crystal, symmetry, case, method, calculated E_gap [eV], measured
triclinic As9Se2S4, P-1, -, HSE06+D3(BJ), 0.00, -
Ag2HgI4, I-42m, "(101) surface, 17.0 Å film", HSE, 2.56, "Ag2HgI4 (I-4): band gap = 2.45 eV (nanostructure, diffuse reflectance)"